DFT results

We ran DFT (r2SCAN) on Co6TaTi (#187) (remark: without LO-TO splitting) and found that its highest optical phonon frequency at Γ is 311 1/cm.
We ran DFT-PBEsol on C2SiTi (#156) (remark: without LO-TO splitting) and found that its highest optical phonon frequency at Γ is 722 1/cm.
In the lab, unstrained AlH3 (Pnnm) shows a volume of 9.52 Å³/atom (293 K, diffraction). We ran DFT (LDA) on α-aluminum trihydride ((10-10) plane strained biaxially by +2%) and found that its atomic volume is 8.0 Å³ per atom.
When Ga2IrLi (Fm-3m) is measured, the volume is 13.53 Å³/atom (diffraction). We ran DFT (LDA) on full-Heusler Ga2IrLi and found that its atomic volume is 13.2 Å³ per atom.
As measured, InN (P63mc) has a C44 of 55 GPa (film, grazing-incidence inelastic x-ray scattering). When w-indium mononitride ((0001) plane strained biaxially by +4.5%) is calculated with DFT-PBEsol, the C44 is 54.99 GPa, the E(ε) − E(0) is 43.51 meV per atom, the mean in-plane stress (negative in compression) is 9.648 GPa, the Poisson's ratio from the Hill-averaged bulk and shear moduli is 0.281, the polycrystalline longitudinal sound velocity is 5.097 km s⁻¹ and the shear sound speed (polycrystalline) is 2.814 km s⁻¹.
When scheelite-type sodium rhenate(VII) is calculated with DFT (r2SCAN), the atomic volume is 13.7 Å³ per atom.
We ran DFT (LDA) on rock-salt titanium(IV) carbide and found that its DOS near E_F (about ±0.2 eV) is 0.146 states/eV per atom.
We ran HSE06@PBE on O4TeZn (#13) and found that its theoretical bandgap is 2.74 eV.